First-principles data

We ran r²SCAN+U on KLi2MnF6 (P-3) (remark: the magnetic order is undecided) and found that its largest site-resolved magnetic moment is 4.31 μB, its saturation magnetic polarisation J_s is 0.41 T and its energy change from FM to the most stable non-FM ordering is 0.0 meV per magnetic atom. We ran the Hubbard-I limit (on PBEsol, with multiplets scaled to measurement) on Cs₂CeI₆ (#225) and found that its f-ion valence in the Hubbard-I approximation is 3 and its energy to transfer an electron from the valence band to the f shell (Hubbard-I) is 4.9 eV.